Computed values

Formula, Symmetry, Case, observed, Method, Remark, Result
tetragonal Na2AgBr3, No. 139, -, -, PBEsol, -, highest Gamma-point phonon wavenumber of the calculated cell 169.4 cm⁻¹
In2Al3As3P2, R3m, -, -, r2SCAN, -, lowest ω_opt(Γ) (< 0 if imaginary) 43.39 cm⁻¹
orthorhombic FeIn2, No. 69, in the unit cell of FeSn2, -, r2SCAN, -, magnetic moment 0.0 μB per atom
trigonal Zr2Ru, No. 164, -, -, AM05, -, N(E) within ~0.2 eV of EF 1.189 states/eV per atom
orthorhombic V3Mo, No. 71, -, -, PBEsol, -, mean atomic volume 14 Å³/atom
rhombohedral In2Al3Sb5, No. 160, -, -, PBEsol, doubtful, κph ∥ c at room temperature 8.355 W m-1 K-1
triclinic AgAuAlAsS4, No. 1, -, -, r2SCAN, doubtful, reciprocal of the direction-averaged inverse hole effective mass 1.865 m_0
K2Li2HfTe4, C222, -, -, PET-OMat-S+D3(BJ) (machine-learned potential), -, lowest ω_opt(Γ) (< 0 if imaginary) 32.71 cm⁻¹
YAlSi, P-6m2, -, YAlSi (Cmcm): volume 19.57 Å³/atom (diffraction), r²SCAN+D3(BJ)-ATM, -, mean atomic volume 20 Å³/atom
monoclinic Sr2Pd2Ag, No. 12, -, -, vdW-DF-cx, -, computed bandgap energy 0.0 eV
orthorhombic Fe3Ga, No. 71, uniaxial strain ε = +2% along [010], -, PBEsol, -, lowest ω_opt(Γ) (< 0 if imaginary) 124.8 cm⁻¹
α-cristobalite GeO2, No. 92, -, "GeO2 (P42/mnm): electronic permittivity 4.4 (along c); GeO2 (crystalline, 4-coordinated Ge, P3121): refractive index 1.708 (at 589 nm, mean over crystal directions if anisotropic); GeO2 (hexagonal, P3121): size of the birefringence 0.04", r2SCAN, -, average high-frequency dielectric constant 2.776; mean long-wavelength refractive index 1.666; double refraction (ne − no) -0.005